Calculated properties

MACE-MPA-0 (machine-learned potential) gives the point defect Ga(Mn)[0] in L10-ordered MnGa (32-atom host supercell, Ga-rich regime) a formation enthalpy of 0.38 eV. B3LYP gives InGaO3 [Cm] a calculated bandgap of 3.40 eV. In experiments on InGaO3 (β-Ga2O3 type, C2/m), the band gap is 3.3 eV (approximate). PBE predicts that RbHg4As3 [P4/mmm] has a D(E) averaged from about 0.4 eV below to about 0.4 eV above E_F of 0.381 states/eV per atom. r2SCAN predicts that MgZnPI(11-20) surface [P3m1, no. 156] (thickness t = 8.5 Å) has a CBM depth below vacuum of 3.73 eV. WC predicts that YCl3 [P6_3/m, no. 176] has a calculated bandgap of 3.87 eV. MACE-MPA-0 (machine-learned potential) gives BeZnO2 [Cm] a formation energy referenced to the P63mc phases of BeO and ZnO of 45.11 meV atom⁻¹. MACE-MPA-0 (machine-learned potential) gives 3C-AlN a cell volume per atom of 10.7 Å³/atom. Measurements on AlN (P63mc) find a volume of 10.43 Å³/atom (diffraction). r2SCAN gives HfZr2N3 [I4/mmm] a D(E) averaged from about 0.2 eV below to about 0.2 eV above E_F of 0.306 states/eV per atom. PBE gives the (001) surface of Ru [Fm-3m] (15.2 Å film) a workfunction of 4.85 eV. Experimentally, Ru (P63/mmc) has a work function of 5.52 eV ((001) face, macroscopic work function). RPBE predicts that YVO4 [I41/amd] (remark: doubtful: it includes the strain energy of another functional's geometry) has an E_f of -2.92 eV per atom. PBE gives SnSi2CGe2 [P3m1, no. 156] (remark: doubtful: it includes the strain energy of another functional's geometry) an E_f of 0.30 eV per atom. PBE predicts that K9Te3H2F [P-3m1, no. 164] has a directional harmonic mean hole mass ⟨1/m_h*⟩⁻¹ of 0.869 m₀. rev-vdW-DF2 gives a neutral Se vacancy (next to 3 Pb and 3 Sn) in PbSnZnSe3 [P3m1] (24-atom cell) (remark: doubtful: the cells may differ in a second way, such as a distortion that only some of them made, so their differences needn't come from the stated change) an average nearest-neighbor outward relaxation at the defect site of -0.160 angstrom and a largest displacement of a host atom of 0.484 angstrom. PBEsol gives Ni substituting for Mn in Mg3MnO4 [C2/m] (1 in 6) an a-axis lattice constant of 9.995 angstrom, a unit cell dimension b of 2.995 angstrom, a cell parameter along the c axis of 5.216 angstrom, a mean dopant–neighbour distance over the 6 closest atoms of 2.129 angstrom and a change in cell volume per atom of -0.808 %. WC gives In2Ga3P5 [Imm2] an electron effective mass of 0.07 m₀. MACE-MPA-0 (machine-learned potential) predicts that Ge2SnSiO8 [Immm, no. 71] has a G_H of 114.8 GPa, a Hill-averaged Young's modulus of 290.9 GPa, an ω_max(Γ) of the simulation cell of 823.0 cm-1, a formation energy referenced to the Cmmm phases of GeSiO4 and GeSnO4 of 35.35 meV atom⁻¹, a Poisson's ratio from the Hill-averaged bulk and shear moduli of 0.267 and a longitudinal acoustic velocity (polycrystalline average) of 7.885 km s⁻¹.